Calculated properties

| crystal | symmetry | system | experimental value | functional | remark | result |
|---|---|---|---|---|---|---|
| cubic ordered Rb0.75Li0.25I | No. 221 | - | - | rev-vdW-DF2 | - | hole mass (harmonic mean over directions) 0.906 m_e |
| wurtzite zinc sulphide | No. 186 | at p = 5 GPa | ZnS (P63mc) at ambient pressure: electron mass 0.28 m_e (experimental value quoted from Madelung's 1992 compilation) | LDA | - | mean electron mass 0.18 electron masses |
| cubic technetium | No. 225 | - | Tc (P63/mmc): volume 14.30 Å³/atom (diffraction) | LDA | - | volume 13.9 Å³ per atom |
| L12 SnPt3 | - | at p = 9 GPa | - | PBEsol | - | density of states within about 0.2 eV of the Fermi level 0.297 states/eV per atom; mean Fermi velocity 3.218 10⁵ m/s; shear modulus (Hill average) 82.08 GPa; Young's modulus (Hill average) 224.2 GPa; elastic constant C11 364.3 GPa; elastic constant C12 235.5 GPa |
| wurtzite boron phosphide | No. 186 | biaxial ε∥ = +2%, (0001) plane | unstrained BP (zinc blende, F-43m): highest zone-centre phonon 794 cm⁻¹ (300 K, Raman scattering) | PET-OMAD-S (machine-learned potential) | without LO-TO splitting | top optical phonon 760 cm⁻¹ |
| cubic ordered Hf0.75Ti0.25C | No. 221 | - | - | r2SCAN | doubtful: it includes the strain energy of another functional's geometry | energy of mixing from TiC and HfC in the Fm-3m structure 43.26 meV/atom |
| trigonal AlCuAg | No. 156 | lattice parameters set to PtCuAl values | - | PBEsol | - | density of states within about 0.2 eV of the Fermi level 0.299 states/eV per atom; mean Fermi velocity 8.941 10⁵ m/s; Drude plasma energy (mean over directions) 7.724 eV; Drude plasma energy (in the basal plane) 7.409 eV; Drude plasma energy (along c) 8.319 eV; resistivity times mean free path, ρλ (mean over directions) 8.841 10⁻¹⁶ Ω m² |
| trigonal TiSiC2 | No. 156 | +1% uniaxial deformation along [0001] | - | LDA | doubtful | mean electron mass 0.24 electron masses |
| B2 CuSc | Pm-3m | - | volume 17.26 Å³/atom (diffraction) | PBEsol | - | volume 16.5 Å³ per atom |
| B1 tantalum monocarbide | - | at p = 5 GPa | - | PBE | - | density of states within about 0.2 eV of the Fermi level 0.306 states/eV per atom; mean Fermi velocity 9.851 10⁵ m/s |
| tetragonal ordered Li2Se0.5S0.5 | No. 123 | - | - | PBE0@PBE | - | computed band gap 4.49 eV |
| rocksalt yttrium monosulfide | No. 225 | - | shear modulus 48.88 GPa (NaCl type, polycrystal), Young's modulus 125.5 GPa (single crystal, isotropic average of ultrasonic single-crystal elastic constants), C11 250 GPa, C12 20 GPa, C44 30 GPa, Poisson's ratio 0.284 (NaCl type, polycrystal) | PET-OMAD-S (machine-learned potential) | - | shear modulus (Hill average) 40.73 GPa; Young's modulus (Hill average) 107.1 GPa; elastic constant C11 244.8 GPa; elastic constant C12 21.95 GPa; elastic constant C44 17.49 GPa; Poisson's ratio (Hill average) 0.315 |
| rhombohedral ordered Hg0.5Cd0.5Se | No. 160 | - | - | PBEsol | - | elastic constant C44 12.74 GPa; Poisson's ratio (Hill average) 0.370; longitudinal speed of sound in a polycrystal 3.236 km/s; transverse speed of sound in a polycrystal 1.468 km/s; elastic Debye temperature 161.1 K |
| half-Heusler PtHfGe | - | - | - | PBE | - | hole mass (harmonic mean over directions) 0.323 m_e |
| tetragonal Pb2SnLa | No. 123 | - | - | PBE | - | bulk modulus 50 GPa |
| rocksalt strontium sulphide | No. 225 | at p = 2 GPa | SrS (Fm-3m) at ambient pressure: volume 27.26 Å³/atom (diffraction) | CHGNet 0.3.0 (machine-learned potential) | - | volume 26.7 Å³ per atom |